{"formula": "Y7Ni2TeSe", "sg": "Imm2", "case": "+1% axial strain in the [001] direction", "xc": "r2SCAN", "volume [Å³/atom]": 25.8}
{"formula": "SnGe2SeTe2", "sg": "P-3m1", "case": "+1% biaxial strain in the (11-20) plane", "xc": "PBEsol", "volume [Å³/atom]": 26.2}
{"formula": "ordered CoPTe0.625Se0.375", "sg": "P1", "case": "-1% (001) biaxial strain", "xc": "PET-OMAD-S (machine-learned potential)", "volume [Å³/atom]": 15.4}
{"formula": "Ta2PdSb3", "sg": "P-4m2", "xc": "LDA", "volume [Å³/atom]": 19.4}
{"formula": "ordered Hf0.5Zr0.5Co2", "sg": "F-43m", "xc": "SevenNet-l3i5 (machine-learned potential)", "volume [Å³/atom]": 13.7}
{"formula": "hydrogen chloride (HCl)", "sg": "Pnma", "case": "external pressure of 1.5 GPa", "xc": "LDA", "volume [Å³/atom]": 13.9, "expt.": "HCl (Cmc21) at ambient pressure: volume 19.77 Å³/atom (diffraction)"}
{"formula": "Pd2NiSn4", "sg": "R-3m", "case": "+1.5% axial strain in the [1-100] direction", "xc": "PET-OMat-S (machine-learned potential)", "volume [Å³/atom]": 20.9}
{"formula": "ordered Mg0.25Zn0.75S0.25Te0.75", "sg": "Amm2", "case": "+2% axial strain in the [100] direction", "xc": "PET-OMat-S (machine-learned potential)", "volume [Å³/atom]": 28.6}
{"formula": "Pb5SnZnS7", "sg": "R3m", "xc": "r2SCAN", "volume [Å³/atom]": 25.0}
{"formula": "TaWMo2S8", "sg": "Cm", "xc": "GFN1-xTB (tight binding)", "volume [Å³/atom]": 17.1}
{"formula": "C30H12O4", "sg": "P-1", "case": "external pressure of 2 GPa", "xc": "r²SCAN+rVV10", "volume [Å³/atom]": 8.5, "expt.": "C30H12O4 (P-1) at ambient pressure: volume 9.88 Å³/atom (298 K, diffraction)"}
{"formula": "PbF4", "sg": "C2/c", "xc": "PET-MAD-S 1.6+D3(BJ) (machine-learned potential)", "volume [Å³/atom]": 12.3, "expt.": "PbF4 (I4/mmm): volume 14.48 Å³/atom (diffraction)"}
{"formula": "RbInI4O12", "sg": "C2", "case": "+1% (001) biaxial strain", "xc": "r2SCAN", "volume [Å³/atom]": 17.4}
{"formula": "WRu6Al5", "sg": "Cmmm", "xc": "LDA", "volume [Å³/atom]": 13.2}
{"formula": "AuInGa4Se8", "sg": "P-42m", "xc": "r2SCAN", "volume [Å³/atom]": 25.5}
{"formula": "BaNi2Si", "sg": "P6_3/mmc", "xc": "HISS", "volume [Å³/atom]": 19.4}
{"formula": "Cu2InGa4", "sg": "C2/m", "xc": "SOGGA", "volume [Å³/atom]": 16.6}
{"formula": "Hf2P3", "sg": "Cmcm", "xc": "PET-OMat-S (machine-learned potential)", "volume [Å³/atom]": 18.1}
{"formula": "Au6InAl", "sg": "P4/mmm", "xc": "MACE-MPA-0 (machine-learned potential)", "volume [Å³/atom]": 18.1}
{"formula": "C4H4I2CdN2", "sg": "C2/c", "xc": "rVV10", "volume [Å³/atom]": 16.2}
{"formula": "PbSnS2", "sg": "Amm2", "case": "-0.5% (001) biaxial strain", "xc": "r²SCAN+rVV10", "volume [Å³/atom]": 24.6}
{"formula": "V3Nb7", "sg": "C2/m", "xc": "SevenNet-l3i5 (machine-learned potential)", "volume [Å³/atom]": 16.9}
{"formula": "fcc aluminum", "xc": "r²SCAN+D4", "volume [Å³/atom]": 15.7, "expt.": "volume 16.60 Å³/atom (diffraction)"}
{"formula": "Sr2In6Pb", "sg": "P-3m1", "xc": "r²SCAN+rVV10+SOC", "volume [Å³/atom]": 28.8}
{"formula": "Ni3C", "sg": "P6322", "xc": "PBEsol", "volume [Å³/atom]": 9.5}
{"formula": "Sr2SnI6", "sg": "R-3m", "case": "external pressure of 1 GPa", "xc": "r²SCAN+D3(BJ)", "volume [Å³/atom]": 41.5}
{"formula": "Ti4W5", "sg": "I4/mmm", "case": "+2.4% axial strain in the [100] direction", "xc": "PBEsol", "volume [Å³/atom]": 15.9}
{"formula": "SrGa2AsPO7", "sg": "R3", "xc": "SevenNet-0+D3(BJ) (machine-learned potential)", "volume [Å³/atom]": 15.9}
{"formula": "WCo2Zn", "sg": "P4/mmm", "xc": "rMS-RPBEl", "volume [Å³/atom]": 12.2}
{"formula": "ordered ZnGeP0.5As1.5", "sg": "Amm2", "xc": "PBEsol", "volume [Å³/atom]": 21.9}
{"formula": "C7H4Cl2O", "sg": "P21", "case": "+3% biaxial strain in the (001) plane", "xc": "HSE06+D3", "volume [Å³/atom]": 13.3, "expt.": "unstrained C7H4Cl2O (P21): volume 12.56 Å³/atom (120 K, diffraction)"}
{"formula": "ordered Hg0.2Zn0.8S0.4Te0.6", "sg": "Cm", "xc": "Stillinger-Weber (force field)", "volume [Å³/atom]": 25.8}